r2SCAN+rVV10 gives GeMoO5 [Pbcn] a density of 5.43 g/cm³, an energy relative to the most stable decomposition products of 71 meV per atom and a cohesive energy per atom of 5.41 eV per atom. r2SCAN+rVV10 predicts that Au(NO3)3 [Fmm2] (no spin) has a calculated E_gap of 2.0 eV. HSE06 predicts that triclinic B₄₄C₃ [#1] has a calculated Eg^dir of 2.17 eV. r2SCAN+U gives tetragonal Ti₂RuO₆ [#136] (remark: not an altermagnet) a degree of spin polarisation of a current flowing in the best direction of 0.00 %, a maximal altermagnetic spin-splitting energy of 0.00 eV and an average altermagnetic (AM) splitting of opposite-spin bands of 0.000 eV. r2SCAN gives tetragonal Ta₄VB₂As [#140] a V/N of 13 Å3/atom. HSE06 gives orthorhombic MgInAsTe [#31] a calculated E_gap of 1.6 eV. r2SCAN+rVV10 predicts that orthorhombic Bi₂MgHfO₈ [#44] has a V/N of 13 Å3/atom. r2SCAN gives cubic FeRhSb [#216] an incompressibility of 142 GPa. r2SCAN gives the (104) facet of tetragonal LaMnCoSi₂ [#129] a γ_surf of 1.4 J/m2. r2SCAN predicts that cubic PbPtSe [#198] has an enthalpy of formation of -0.5 eV per atom. r2SCAN predicts that CaHf5Pd [P21/m] has a density of 10.80 g/cm³, an energy relative to the most stable decomposition products of 240 meV per atom, a cohesive energy per atom of 5.42 eV per atom and a density of states at the Fermi level of 0.85 per eV per atom. r2SCAN+rVV10 gives trigonal BeGaSiP₃ [#144] a V/N of 18 Å3/atom. r2SCAN+rVV10 gives monoclinic Ta₂WO₇ [#14] an enthalpy of formation of -2.8 eV per atom. PBEsol+DMFT at 600 K with a fixed double counting gives monoclinic Sc₃NbFe₄Co₂Be₂ [#8] (double counting: fixed, bands: pbesol, kelvin: 600) a smaller of the magnetic-ion shares of the valence and conduction band edge states in DMFT, taken as 0 when no gap exists or a wide band sets it of 0.00 %. G0W0@HSE06 predicts that tetragonal K₂Ba₂OTe₂ [#139] has a minimum direct energy gap Eg from HSE06-based G₀W₀ of 4.44 eV and a smallest vertical gap relative to the band gap Eg, both from HSE06-based G₀W₀ of 0.14 eV. r2SCAN gives monoclinic Y₂Cr₃Ge [#5] a magnetic moment of 0.0 μB/atom. r2SCAN+rVV10 gives TiSn3Sb5 [P4/m] an enthalpy of formation of -0.1 eV per atom. r2SCAN+rVV10 predicts that triclinic CaC₂As₂ [#2] has a magnetic moment of 0.0 μB/atom. HSE06 predicts that orthorhombic BaMgTe₂ [#62] has a calculated Eg^dir of 1.95 eV. r2SCAN gives ilmenite sodium antimonate [#148] a density of 4.94 g/cm³, an energy relative to the most stable decomposition products of -86 meV per atom and a cohesive energy per atom of 4.22 eV per atom. Measurements on it find a density of 4.82 g/cm³ (brizziite, specific gravity). r2SCAN gives PaFe2Al [Fm-3m] a density of 9.50 g/cm³, an energy relative to the most stable decomposition products of 219 meV per atom, a cohesive energy per atom of 4.86 eV per atom and a density of states at the Fermi level of 0.78 per eV per atom. r2SCAN+DMFT at 600 K with a fixed double counting predicts that Mn2C [Pnnm] has a smaller of the magnetic-ion shares of the valence and conduction band edge states in DMFT, taken as 0 when no gap exists or a wide band sets it of 0.00 %. r2SCAN+D4 predicts that orthorhombic LiHgBi [#62] has an enthalpy of formation of -0.2 eV per atom. r2SCAN predicts that monoclinic CaCl₂F₈ [#15] has a magnetic moment of 0.0 μB/atom. r2SCAN+U gives triclinic NiFeHfO₅ [#2] a density of 6.68 g/cm³ and an energy relative to the most stable decomposition products of 192 meV per atom. r2SCAN+rVV10 gives orthorhombic LaSnSbO₆ [#33] an enthalpy of formation of -2.4 eV per atom. r2SCAN+U gives triclinic Ni₂FeF₇ [#2] an enthalpy of formation of -2.4 eV per atom. r2SCAN predicts that orthorhombic FeNi [#51] has a V/N of 11 Å3/atom. Experiment gives FeNi (P4/mmm) a volume of 11.49 Å³/atom (diffraction). PBEsol+DMFT at 600 K with a fixed double counting, paramagnetic predicts that tetragonal CoPd [#123] (double counting: fixed, kelvin: 600) has a DMFT-calculated electronic gap of the paramagnet of 0.0 eV, a largest long-lived local moment along one axis in paramagnetic DMFT of 1.80 μB and a largest equal-time local moment ⟨m_z²⟩^(1/2) from dynamical mean-field theory (DMFT) of 1.96 μB. In experiments on Pd0.5Co0.5 (alloy), the band gap is 0 eV (metallic, no gap). r2SCAN gives tetragonal TaZn [#129] a density of 12.82 g/cm³, an energy relative to the most stable decomposition products of 124 meV per atom, a cohesive energy per atom of 4.74 eV per atom and a density of states at the Fermi level of 0.44 per eV per atom. r2SCAN gives orthorhombic ZnGa₂TiO₆ [#44] an enthalpy of formation of -2.4 eV per atom. r2SCAN predicts that Co2Ni3In [P3m1] has an enthalpy of formation of 0.0 eV per atom.